Computed values

SrMoO3 (strontium molybdate(IV)) (space group Imma); DFT-r2SCAN; formation energy -2.64 eV per atom [experimental value: SrMoO3 (Pm-3m): formation enthalpy = -306 kcal/mol (298 K)]
cubic VSrO3; r2SCAN+U; volume 11.4 Å³ per atom [experimental value: volume = 11.32 Å³/atom (diffraction)]
LiGeTaO5 (space group Cc); r2SCAN with spin-orbit coupling; overall share of the conduction edge's spins on one axis in r2SCAN 71 %; valley splitting of the valence edge in r2SCAN 0.000 meV
Gd2ScAs2 (space group P4/mbm); DFT-PBE; volume 23.4 Å³ per atom
Ni(NH3)2Cl2 (space group Imm2); r2SCAN+rVV10; volume 11.9 Å³ per atom
MnBe2C2 (space group P-3m1); r2SCAN+rVV10; net magnetic moment 0.00 μB per atom
WVO4 (space group Cmmm); r2SCAN+U; net magnetic moment 0.50 μB per atom
Cr5NaSe8 (space group C2/m); DFT-r2SCAN; volume 20.9 Å³ per atom
Li2FeO3 (space group C2/m); r2SCAN+U; computed band gap 0.58 eV
Pd3Ni3Si2B (space group P-62m); DFT-r2SCAN; bulk modulus 221 GPa
RbLuCdF6 (space group P-6); DFT-r2SCAN; density 6.74 g/cm³; energy above competing phases 73 meV/atom; cohesive energy 4.67 eV/atom
LaI3 (lanthanum triiodide) (space group P21/m); DFT-r2SCAN; formation energy -1.76 eV per atom [experimental value: LaI3 (Cmcm): formation enthalpy = -668.9 kJ/mol (298 K)]
Mn2BaSiP (space group P4/mmm); DFT-r2SCAN; formation energy -0.68 eV per atom
AgPS3 (space group C2/m); r2SCAN+D4; formation energy -0.19 eV per atom
Cu2BaSiS4 (space group I222); r2SCAN+rVV10; net magnetic moment 0.00 μB per atom
NaMn6Ge6 (space group P6/mmm); DFT-r2SCAN (remark: the magnetic order is undecided); net magnetic moment 0.00 μB per atom
CuAgCs2O4 (space group Amm2); DFT-HSE06; computed band gap 2.82 eV
TlRh2La (space group P63/mmc); DFT-PBE; volume 21.2 Å³ per atom
Sc2CaON2 (space group I4/mmm); DFT-r2SCAN; bulk modulus 165 GPa
Ru2P2SeS (space group P21); DFT-r2SCAN; computed band gap 1.44 eV
Zn2Cd2Pt (space group Pn-3m); DFT-r2SCAN; volume 21.6 Å³ per atom
CdPb2O2Cl2 (space group C2/m); DFT-HSE06; formation energy -1.22 eV per atom
Sn3PdSr (space group I4mm); DFT-r2SCAN; volume 26.3 Å³ per atom [experimental value: volume = 25.77 Å³/atom (diffraction)]
Eu8Cl15F (space group Pm); DFT-HSE06; band gap by HSE06 3.34 eV
BaTlO2Br (space group P4mm); r2SCANh; net magnetic moment 0.00 μB per atom
Rb2AgVS4 (space group Fddd), start: HSE06; derived from G0W0@HSE06; widening of HSE06's gap by G0W0 0.57 eV
NH3Se2Br2 (space group P-1); r2SCAN+D4; formation energy -0.24 eV per atom
LiBaLaWO6 (space group C2/c); DFT-HSE06; computed least direct gap 4.52 eV; computed band gap with spin-orbit coupling 4.49 eV; density 7.21 g/cm³; energy above competing phases 28 meV/atom
Pb2OI2 (space group Ibam); r2SCAN+rVV10; share of O p in the valence edge 13 %
NbTiCoO6 (space group R3), no spin; r2SCAN+U; density 4.98 g/cm³
V4KO8 (space group C2/m); r2SCAN+U; largest atomic moment 1.38 μB
SnO (stannous oxide) (space group R3c); optB86b-vdW; formation energy -1.21 eV per atom [experimental value: SnO (P4/nmm): formation enthalpy = -67.7 kcal/mol (291 K)]